Compound & Space group & System & measured & Functional & Result \\
\hline
MgZn$_3$Bi$_2$S & P4/mmm & - & - & LDA & DOS within ~0.2 eV of E$_F$ 0.340 states/eV per atom \\
Sc$_2$PBr & Fmmm & under 3 GPa & - & LDA & DOS within ~0.2 eV of E$_F$ 0.636 states/eV per atom \\
Ag$_2$PbTiO$_4$ & P$\bar{3}$m1 & under 4 GPa & - & LDA & DOS within ~0.2 eV of E$_F$ 0.509 states/eV per atom; spin polarisation in the vicinity of the Fermi level 48.34 %; highest spin moment of any atom 0.466 μ_B \\
TiAl$_3$ & P4/mmm & - & - & WC & DOS within ~0.2 eV of E$_F$ 0.768 states/eV per atom; mean Fermi velocity ⟨v$_F$⟩ 4.033 10⁵ m/s \\
Ni$_3$Cu & Cmmm & - & - & PBE & DOS within ~0.2 eV of E$_F$ 1.281 states/eV per atom; mean Fermi velocity ⟨v$_F$⟩ 2.714 10⁵ m/s; spin polarisation in the vicinity of the Fermi level -66.69 %; highest spin moment of any atom 0.589 μ_B \\
PdNiSi2 & Pmn21 & +3% uniaxial strain along [001], other dimensions held & - & LDA & DOS within ~0.2 eV of E$_F$ 0.273 states/eV per atom; strain energy per atom 9.345 meV per atom; σ (uniaxial, tension positive) 7.391 GPa \\
B2 RuAl & - & - & shear modulus 106 GPa (polycrystal, experimental column of Table 8), Young's modulus 267 GPa & PBE & DOS within ~0.2 eV of E$_F$ 0.800 states/eV per atom; mean Fermi velocity ⟨v$_F$⟩ 5.504 10⁵ m/s; Hill-averaged shear modulus G$_H$ 107.2 GPa; polycrystalline Young's modulus (Hill) 273.9 GPa; C11 317.9 GPa; C12 148.3 GPa \\
InH2F & P4/mmm & +1.5% uniaxial strain along [001], other dimensions held & - & LDA & DOS within ~0.2 eV of E$_F$ 0.071 states/eV per atom; strain energy per atom 2.606 meV per atom; σ (uniaxial, tension positive) 3.557 GPa \\